Simulation summary

When NaSbS2 (C2/c) is measured, the optical gap is 1.73 eV (at room temperature, by diffuse reflectance, on a powder).
Q: What does DFT-HSE06 give for the (001) surface of monoclinic NaSbS2 (C2/c) (14.2 Å film)?
A: The calculated band gap is 1.43 eV.

Q: What does DFT-HSE06 give for tetragonal K2NaNbO4(100) surface (I-4, No. 82) (14.3 Å film)?
A: The calculated band gap is 4.67 eV.

Q: What does r²SCAN+D3(BJ)-ATM give for a substitutional Si impurity at the B site (SiB) in rhombohedral BaScB2O6 (R-3, No. 148) (1 in 8)?
A: The density of states within about 0.4 eV of the Fermi level is 0.396 states/eV per atom.

Task: estimate the DFT (LDA) result for the (001) surface of CoCu2Al8 (C2/m) (14.9 Å film) (remark: doubtful: it includes the strain energy of another functional's geometry).
Answer: surface energy 1.27 J/m²

Task: estimate the DFT-r2SCAN result for tetragonal BaIrNiAs2 (I-4m2, No. 119).
Answer: energy of formation -0.71 eV per atom

Q: What does DFT-r2SCAN give for a neutral missing La atom (VLa) in tetragonal La2Zn5Al3 (P-4m2, No. 115) (40-atom cell)?
A: The density of states within about 0.4 eV of the Fermi level is 0.425 states/eV per atom.

Q: What does DFT-PBEsol give for Si substituting for Pd in L12 TiPd3 (Pm-3m) (1 in 24)?
A: The density of states within about 0.4 eV of the Fermi level is 1.047 states/eV per atom.

Q: What does SOGGA11 give for a substitutional Bi impurity at the Ge site (BiGe) (4-fold site) in monoclinic CaGe2O5 (1 in 8) (remark: doubtful: the moment doesn't fit the electron count, so bands are partly filled on this k-mesh)?
A: The net spin moment of the cell is 0.781 μB and the largest spin moment on one atom is 0.134 μB.

Q: What does DFT-HSE06 give for orthorhombic TeSO4 (Ima2, No. 46)?
A: The energy of formation is -1.05 eV per atom.

Q: What does mBEEF give for a neutral missing Sb atom (VSb) in cubic AuAgSb (F-43m, No. 216) (24-atom cell, from the pure elements) (remark: doubtful: it includes the strain energy of another functional's geometry)?
A: The defect formation energy is 1.63 eV.

Task: estimate the r²SCAN+D3(BJ) result for a neutral missing La atom (VLa) in monoclinic SrLa2Ag2Al7 (C2/m, No. 12) (36-atom cell).
Answer: density of states within about 0.4 eV of the Fermi level 0.410 states/eV per atom

Task: estimate the DFT-r2SCAN result for a substitutional Mg impurity at the Ge site (MgGe) in cubic bismuth germanate (Bi4Ge3O12) (I-43d, No. 220) (1 in 6).
Answer: net spin moment of the cell 2 μB and largest spin moment on one atom 0.144 μB

Task: estimate the rVV10 result for orthorhombic Mg2ZnSn5O8 (Pmm2, No. 25).
Answer: volume 17.3 Å³ per atom

Task: estimate the DFT-PBEsol result for a substitutional vanadium impurity at the Mo site in MAX-phase Mo2GaC (1 in 16).
Answer: substitution energy -0.85 eV

Q: What does DFT-r2SCAN give for a neutral Al vacancy (site 1 of 3) in Ga2Al3As4Sb (Imm2) (30-atom cell, from the pure elements)?
A: The defect formation energy is 4.32 eV.

Q: What does PET-OMat-S (machine-learned potential) give for a substitutional Zr impurity at the Ta site (ZrTa) in baddeleyite-type TaNO (1 in 8)?
A: The substitution energy is -0.28 eV.